Formula; Space group; System; Theory; Remark; Result; experiment
Pd5Cu3; P63/mcm, #193; -; rev-vdW-DF2; -; DOS near E_F (about ±0.4 eV) 1.164 states/eV per atom; -
A-type Tb2O3; -; -; HSE12s; -; total magnetic moment per atom 2.40 μ_B/atom; -
AgSc4AlSe8; P-42m; -1.2% uniaxial strain along [100]; DFT (r2SCAN); -; volume 28.9 Å^3/atom; -
HfW2S8; P-3m1; -; vdW-DF2; doubtful; direction-averaged hole mass m_h (harmonic mean) 1.516 mₑ; -
TiMoN2; R-3m, #166; -; MS2; -; "DOS near E_F (about ±0.2 eV) 0.497 states/eV per atom; Fermi-surface average of v_F 5.370 10⁵ m/s"; -
Mg2SnSiN4; I-4, #82; uniaxial strain ∥ [001]: -2%; DFT-PBEsol; -; "strain energy 1.137 meV/atom; longitudinal stress in uniaxial tension (+) or compression (−) -1.491 GPa"; -
RuCo5; Cmmm, #65; -; DFT-PBEsol; -; "longitudinal sound velocity v_l (polycrystalline) 6.159 km/s; polycrystalline transverse sound velocity 3.574 km/s; Debye temperature derived from elastic moduli 534.7 K"; -
MnGe; P213, #198; +2% (111) biaxial strain, out-of-plane dimension fixed; hybrid DFT (HSE06); -; "DOS near E_F (about ±0.2 eV) 0.424 states/eV per atom; degree of spin polarisation around E_F -39.22 %; highest spin magnetic moment among all atomic sites 3.353 μ_B"; unstrained MnGe (B20 cubic, P213): ordered moment = 1.83 μB (for Mn, 10 K, neutron powder diffraction)
CoPd; R-3m, #166; at a pressure of 3 GPa; PBEsol+DMFT; -; calculated electronic band gap 0.00 eV; Pd0.5Co0.5 (alloy) at ambient pressure: band gap = 0 eV (metallic, no gap)
LuNi2 Laves phase; Fd-3m; -; DFT-PBEsol; -; DOS near E_F (about ±0.2 eV) 0.627 states/eV per atom; -
Ir2InB; Cmcm, #63; uniaxial strain ∥ [010]: +1%; PET-OMat-S (machine-learned potential); -; "strain energy 1.027 meV/atom; longitudinal stress in uniaxial tension (+) or compression (−) 2.375 GPa"; -
ScGe2SbTe5; P3m1; -; rev-vdW-DF2; -; enthalpy of formation -0.41 eV atom⁻¹; -